{"compound": "GaSiAsSe", "space_group": "P-6m2", "method": "HSE06", "theoretical band gap [eV]": 1.32}
{"compound": "K10Ge(PO4)4", "space_group": "P1", "method": "r²SCAN", "volume [Å³/atom]": 16.9}
{"compound": "BeAlF5", "space_group": "C2/c", "method": "DD-RSH-CAM", "theoretical excess of the least direct gap over the band gap by DD-RSH-CAM [eV]": 0.04}
{"compound": "ZnFe2O3", "space_group": "F222", "method": "r²SCAN+U", "shear modulus [GPa]": 22, "Young's modulus [GPa]": 62}
{"compound": "Pb3SbTe2", "space_group": "I4/mmm", "method": "r²SCAN+rVV10", "formation energy [eV/atom]": -0.28}
{"compound": "altaite (lead(II) telluride)", "method": "HSE06", "theoretical band gap [eV]": 1.19, "experimental value": "band gap 0.19 eV (rock salt, 4 K, earlier experiment)"}
{"compound": "Bi2GeS4", "space_group": "Pnma", "method": "r²SCAN", "density [g/cm³]": 5.64, "energy above competing phases [meV/atom]": 60, "cohesive energy [eV/atom]": 3.21}
{"compound": "Ta5Se8", "space_group": "P63/mmc", "method": "r²SCAN+rVV10", "largest atomic moment [μB]": 0.80, "magnetisation [T]": 0.06, "size of the spin polarisation at Fermi level [%]": 53, "lead of parallel spins over the best other order [meV per magnetic atom]": 13}
{"compound": "CsInSb4", "space_group": "Pnma", "method": "r²SCAN", "shear modulus [GPa]": 13, "Young's modulus [GPa]": 33}
{"compound": "Mo2Re2N", "space_group": "R-3m", "method": "vdW-DF-cx", "volume [Å³/atom]": 12.9}
{"compound": "Sc3NiH4", "space_group": "P4/mmm", "method": "r²SCAN, with independent particles", "film's extinction coefficient k at 193 nm": 1.45, "film's refractive index n at 193 nm": 1.40}
{"compound": "Hg4Fe2In3Cr3O16", "space_group": "R-3m", "method": "r²SCAN+U", "largest atomic moment [μB]": 4.02, "magnetisation [T]": 0.00, "lead of parallel spins over the best other order [meV per magnetic atom]": -19}